{"compound": "cubic perovskite BaSnO3", "method": "r2SCAN", "first moment of the normalized barium partial phonon density of states [cm-1]": 111, "first moment of the normalized tin partial phonon density of states [cm-1]": 219, "first moment of the normalized oxygen partial phonon density of states [cm-1]": 376}
{"compound": "Sm2US5", "space_group": "Pnma, orthorhombic", "method": "r2SCAN", "⟨ω_ph⟩ [cm-1]": 181, "Debye temperature from the mean phonon frequency [K]": 348, "maximum phonon gap width Δω_max [cm-1]": 0, "zero-point energy correction [meV/atom]": 33.7, "specific heat c_v at 298 K [J/(g K)]": 0.265}
{"compound": "Ba2B2O5", "space_group": "P21/c", "method": "r2SCAN", "first moment of the normalized barium partial phonon density of states [cm-1]": 101, "first moment of the normalized boron partial phonon density of states [cm-1]": 882, "first moment of the normalized oxygen partial phonon density of states [cm-1]": 452}
{"compound": "LiSr3SbO6", "space_group": "R-3c", "method": "r2SCAN", "first moment of the normalized lithium partial phonon density of states [cm-1]": 259, "first moment of the normalized strontium partial phonon density of states [cm-1]": 147, "first moment of the normalized antimony partial phonon density of states [cm-1]": 246, "first moment of the normalized oxygen partial phonon density of states [cm-1]": 383}
{"compound": "YPdF6", "space_group": "P-1, triclinic", "method": "r2SCAN", "first moment of the normalized yttrium partial phonon density of states [cm-1]": 180, "first moment of the normalized palladium partial phonon density of states [cm-1]": 228, "first moment of the normalized fluorine partial phonon density of states [cm-1]": 273}
{"compound": "LiScSiO4", "space_group": "Pnma, orthorhombic", "method": "r2SCAN", "first moment of the normalized lithium partial phonon density of states [cm-1]": 309, "first moment of the normalized scandium partial phonon density of states [cm-1]": 289, "first moment of the normalized silicon partial phonon density of states [cm-1]": 586, "first moment of the normalized oxygen partial phonon density of states [cm-1]": 487}
{"compound": "ZrNb2C2", "space_group": "Immm", "method": "r2SCAN", "first moment of the normalized zirconium partial phonon density of states [cm-1]": 187, "first moment of the normalized niobium partial phonon density of states [cm-1]": 219, "first moment of the normalized carbon partial phonon density of states [cm-1]": 585}
{"compound": "Fe2In2O7", "space_group": "Fd-3m, cubic", "method": "r²SCAN+U", "⟨ω_ph⟩ [cm-1]": 310, "Debye temperature from the mean phonon frequency [K]": 595, "maximum phonon gap width Δω_max [cm-1]": 0, "zero-point energy correction [meV/atom]": 57.6, "specific heat c_v at 298 K [J/(g K)]": 0.490}
{"compound": "CaVOSe2", "space_group": "C2/m, monoclinic", "method": "r2SCAN", "first moment of the normalized calcium partial phonon density of states [cm-1]": 182, "first moment of the normalized vanadium partial phonon density of states [cm-1]": 200, "first moment of the normalized oxygen partial phonon density of states [cm-1]": 399, "first moment of the normalized selenium partial phonon density of states [cm-1]": 137}
{"compound": "3R-NbS2", "space_group": "R3m, rhombohedral", "method": "r²SCAN+rVV10", "⟨ω_ph⟩ [cm-1]": 252, "Debye temperature from the mean phonon frequency [K]": 483, "maximum phonon gap width Δω_max [cm-1]": 0, "zero-point energy correction [meV/atom]": 46.9, "specific heat c_v at 298 K [J/(g K)]": 0.417, "experimental value": "Debye temperature 361 K (3-layer polytype, powder, calorimetric, relaxation calorimetry)"}
{"compound": "CdCl2-type NiI2", "space_group": "R-3m, rhombohedral", "method": "r²SCAN+U+rVV10", "first moment of the normalized nickel partial phonon density of states [cm-1]": 146, "first moment of the normalized iodine partial phonon density of states [cm-1]": 92}
{"compound": "CsMnBr3", "space_group": "P63/mmc, hexagonal", "method": "r²SCAN+U+rVV10", "first moment of the normalized cesium partial phonon density of states [cm-1]": 48, "first moment of the normalized manganese partial phonon density of states [cm-1]": 144, "first moment of the normalized bromine partial phonon density of states [cm-1]": 97}
{"compound": "beta-GaAlO3", "method": "r2SCAN", "first moment of the normalized gallium partial phonon density of states [cm-1]": 263, "first moment of the normalized aluminum partial phonon density of states [cm-1]": 412, "first moment of the normalized oxygen partial phonon density of states [cm-1]": 519}
{"compound": "Ag2NiPdO4", "space_group": "P2/m, monoclinic", "method": "r²SCAN+U", "⟨ω_ph⟩ [cm-1]": 328, "Debye temperature from the mean phonon frequency [K]": 629, "maximum phonon gap width Δω_max [cm-1]": 0, "zero-point energy correction [meV/atom]": 61.0, "specific heat c_v at 298 K [J/(g K)]": 0.353}
{"compound": "Sc4As3S", "space_group": "Cmmm, orthorhombic", "method": "r2SCAN", "first moment of the normalized scandium partial phonon density of states [cm-1]": 200, "first moment of the normalized arsenic partial phonon density of states [cm-1]": 178, "first moment of the normalized sulfur partial phonon density of states [cm-1]": 234}
{"compound": "WRu7", "space_group": "P-6m2, hexagonal", "method": "r2SCAN", "first moment of the normalized tungsten partial phonon density of states [cm-1]": 143, "first moment of the normalized ruthenium partial phonon density of states [cm-1]": 196}
{"compound": "MgZnSe2", "space_group": "Pmn21, orthorhombic", "method": "r²SCAN+rVV10", "first moment of the normalized magnesium partial phonon density of states [cm-1]": 257, "first moment of the normalized zinc partial phonon density of states [cm-1]": 143, "first moment of the normalized selenium partial phonon density of states [cm-1]": 147}
{"compound": "Zn2MoO4(SeO3)", "space_group": "P21, monoclinic", "method": "r2SCAN", "first moment of the normalized zinc partial phonon density of states [cm-1]": 173, "first moment of the normalized molybdenum partial phonon density of states [cm-1]": 294, "first moment of the normalized selenium partial phonon density of states [cm-1]": 253, "first moment of the normalized oxygen partial phonon density of states [cm-1]": 436}
{"compound": "RbLaF4", "space_group": "Pnma, orthorhombic", "method": "r2SCAN", "first moment of the normalized rubidium partial phonon density of states [cm-1]": 94, "first moment of the normalized lanthanum partial phonon density of states [cm-1]": 146, "first moment of the normalized fluorine partial phonon density of states [cm-1]": 244}
{"compound": "(H3O)LiSO4", "space_group": "Pna21, orthorhombic", "method": "r2SCAN", "first moment of the normalized lithium partial phonon density of states [cm-1]": 387, "first moment of the normalized hydrogen partial phonon density of states [cm-1]": 1610, "first moment of the normalized sulfur partial phonon density of states [cm-1]": 683, "first moment of the normalized oxygen partial phonon density of states [cm-1]": 494}
{"compound": "V2B3", "space_group": "Cmcm, orthorhombic", "method": "r2SCAN", "first moment of the normalized vanadium partial phonon density of states [cm-1]": 303, "first moment of the normalized boron partial phonon density of states [cm-1]": 661}
{"compound": "FeScIrO6", "space_group": "P-31c, trigonal", "method": "r²SCAN+U", "⟨ω_ph⟩ [cm-1]": 372, "Debye temperature from the mean phonon frequency [K]": 713, "maximum phonon gap width Δω_max [cm-1]": 38, "zero-point energy correction [meV/atom]": 69.1, "specific heat c_v at 298 K [J/(g K)]": 0.434}
{"compound": "C8H4N2O2", "space_group": "P21/c", "method": "r²SCAN+rVV10", "first moment of the normalized carbon partial phonon density of states [cm-1]": 895, "first moment of the normalized hydrogen partial phonon density of states [cm-1]": 1648, "first moment of the normalized oxygen partial phonon density of states [cm-1]": 599, "first moment of the normalized nitrogen partial phonon density of states [cm-1]": 704}
{"compound": "Cs2Au2SnS4", "space_group": "Fddd", "method": "r²SCAN+rVV10", "first moment of the normalized cesium partial phonon density of states [cm-1]": 55, "first moment of the normalized gold partial phonon density of states [cm-1]": 75, "first moment of the normalized tin partial phonon density of states [cm-1]": 142, "first moment of the normalized sulfur partial phonon density of states [cm-1]": 241}
{"compound": "YbCu2", "space_group": "Imma, orthorhombic", "method": "r2SCAN", "first moment of the normalized ytterbium partial phonon density of states [cm-1]": 86, "first moment of the normalized copper partial phonon density of states [cm-1]": 136}
{"compound": "CaAsP2", "space_group": "P-1, triclinic", "method": "r2SCAN", "first moment of the normalized calcium partial phonon density of states [cm-1]": 161, "first moment of the normalized arsenic partial phonon density of states [cm-1]": 159, "first moment of the normalized phosphorus partial phonon density of states [cm-1]": 280}
{"compound": "RuSiP3O11", "space_group": "R-3c, rhombohedral", "method": "r2SCAN", "first moment of the normalized ruthenium partial phonon density of states [cm-1]": 242, "first moment of the normalized silicon partial phonon density of states [cm-1]": 608, "first moment of the normalized phosphorus partial phonon density of states [cm-1]": 636, "first moment of the normalized oxygen partial phonon density of states [cm-1]": 542}
{"compound": "YCrSeO6", "space_group": "P-31c, trigonal", "method": "r²SCAN+U", "first moment of the normalized yttrium partial phonon density of states [cm-1]": 168, "first moment of the normalized chromium partial phonon density of states [cm-1]": 339, "first moment of the normalized selenium partial phonon density of states [cm-1]": 330, "first moment of the normalized oxygen partial phonon density of states [cm-1]": 480}
{"compound": "LiOsF6", "space_group": "R-3, rhombohedral", "method": "r2SCAN", "first moment of the normalized lithium partial phonon density of states [cm-1]": 319, "first moment of the normalized osmium partial phonon density of states [cm-1]": 195, "first moment of the normalized fluorine partial phonon density of states [cm-1]": 331}
{"compound": "K4P2O6·4H2O", "space_group": "Cc", "method": "r2SCAN", "first moment of the normalized potassium partial phonon density of states [cm-1]": 119, "first moment of the normalized hydrogen partial phonon density of states [cm-1]": 1701, "first moment of the normalized phosphorus partial phonon density of states [cm-1]": 590, "first moment of the normalized oxygen partial phonon density of states [cm-1]": 410}
{"compound": "InSbSe", "space_group": "Pm, monoclinic", "method": "r²SCAN+rVV10", "first moment of the normalized indium partial phonon density of states [cm-1]": 119, "first moment of the normalized antimony partial phonon density of states [cm-1]": 108, "first moment of the normalized selenium partial phonon density of states [cm-1]": 141}
{"compound": "Cu2Sb", "space_group": "P4/nmm", "method": "r2SCAN", "first moment of the normalized copper partial phonon density of states [cm-1]": 130, "first moment of the normalized antimony partial phonon density of states [cm-1]": 113}